First-principles data

Q: What does PET-OMat-S (machine-learned potential) give for LaBiO2Te (space group #107) (fixed LaYO2Te cell) (remark: without LO-TO splitting)?
A: The highest zone-center phonon frequency is 400 cm-1.

Task: estimate the DFT (r2SCAN) result for Ga2Al5As2Sb5 (space group #160) (remark: without LO-TO splitting).
Answer: highest zone-center phonon frequency 361 cm-1

Q: What does DFT (r2SCAN) give for Pd3CuAg2O6 (space group #10) (remark: without LO-TO splitting)?
A: The highest zone-center phonon frequency is 609 cm-1.

Task: estimate the DFT (PBEsol) result for Ta2NbNi (space group #123) (remark: without LO-TO splitting).
Answer: highest zone-center phonon frequency 233 cm-1

Q: What does PET-OMat-S (machine-learned potential) give for Pt4Pd3Si (space group I4/mmm) (+2.25% shear strain between [110] and [001]) (remark: without LO-TO splitting)?
A: The highest zone-center phonon frequency is 242 cm-1.

Task: estimate the DFT (PBEsol) result for BeZnTe2 (space group P-4m2) (+1.6% uniaxial strain along [110], other dimensions held) (remark: without LO-TO splitting).
Answer: highest zone-center phonon frequency 461 cm-1

Q: What does DFT (PBEsol) give for Ca2H2O2ClBr (space group P3m1) (remark: without LO-TO splitting)?
A: The highest zone-center phonon frequency is 3596 cm-1.

Q: What does DFT (r2SCAN) give for ferroelectric orthorhombic zirconia (+1% (010) biaxial strain) (remark: without LO-TO splitting)?
A: The highest zone-center phonon frequency is 722 cm-1.
Experiment gives unstrained ZrO2 (monoclinic, P21/c) a highest zone-centre phonon of 753 cm⁻¹ (powder, Raman spectroscopy).